DFT (PBE) run on tetragonal SrC₂ finished: formation energy per atom = -0.06 eV/atom; vs lab value: formation enthalpy -84.5 kJ/mol (tetragonal, 298 K)
PET-MAD-S 1.6 (machine-learned potential) run on Sc4Al3N7 (R-3m), -3% biaxial strain in the (0001) plane finished: energy difference ΔE with respect to the unstrained lattice = 32.71 meV/atom, direction-averaged in-plane stress σip (positive for tension) = -18.55 GPa
DFT (PBEsol) run on NiV₂O₆, two-dimensional crystal, +0.5% biaxial strain in its plane finished: IP = 6.05 eV
PBE+D3(BJ) run on ZrSe2 (P-3m1), -4.5% uniaxial strain along [11-20] finished: average Poisson strain = 0.757 %
DFT (PBEsol) run on trigonal CaZn₂P₂ (P-3m1), -1% uniaxial strain along [0001] (remark: doubtful) finished: εs = 18.8
rVV10 run on trigonal WNbS₂Te₂ (P3m1), -1% uniaxial strain along [11-20] finished: cell length a = 3.476 angstrom, c-axis lattice parameter = 13.36 angstrom, volumetric mass density = 7.127 g/cm^3, avg. NN distance rNN = 2.582 angstrom, minimum first-shell distance around W = 2.474 angstrom, distance from W to its farthest first-shell neighbor = 2.772 angstrom
GW (G₀W₀@PBE) run on tetragonal HfZrO₄ (P-4m2) finished: computed minimum direct band gap = 5.956 eV
GW (G₀W₀@PBE) run on Li2H2OS (Pm) finished: computed minimum direct band gap = 5.896 eV
DFT (PBE) run on ScTeCl, two-dimensional crystal, on the lattice of GaTeCl finished: E_vac − E_CBM = 5.22 eV
DFT (PBEsol) run on orthorhombic GeSi₂ (Imma), at 6 GPa (remark: without LO-TO splitting) finished: highest phonon wavenumber at q = 0 (without LO–TO splitting) = 531 cm^-1
vdW-DF run on monoclinic MnPTe₃ (C2/m), -2% biaxial strain in the (001) plane finished: total magnetic moment per atom = 0.00 μB per atom
DFT (LDA) run on w-BN (P6₃mc), +1.5% biaxial strain in the (10-10) plane finished: energy difference ΔE with respect to the unstrained lattice = 8.348 meV/atom, direction-averaged in-plane stress σip (positive for tension) = 15.02 GPa
PET-OMat-S (machine-learned potential) run on perovskite-type Sc₃BIn finished: V/N = 20.6 Å³ per atom; vs lab value: volume 18.96 Å³/atom (diffraction)
revPBE run on rhombohedral Sn₂Si₃C₄Ge (R3m), +1% biaxial strain in the (0001) plane finished: density of states within about 0.2 eV of the Fermi energy = 0.092 states/eV per atom
DFT (PBE) run on rhombohedral MnZrO₃ (R3c), -2% biaxial strain in the (0001) plane finished: largest local spin magnetic moment μ_spin = 4.305 Bohr magnetons, energy difference ΔE with respect to the unstrained lattice = 8.954 meV/atom, direction-averaged in-plane stress σip (positive for tension) = -5.550 GPa
DFT (PBEsol) run on trigonal PbAl₂HfO₆ (P-3m1) finished: computed minimum direct band gap = 1.748 eV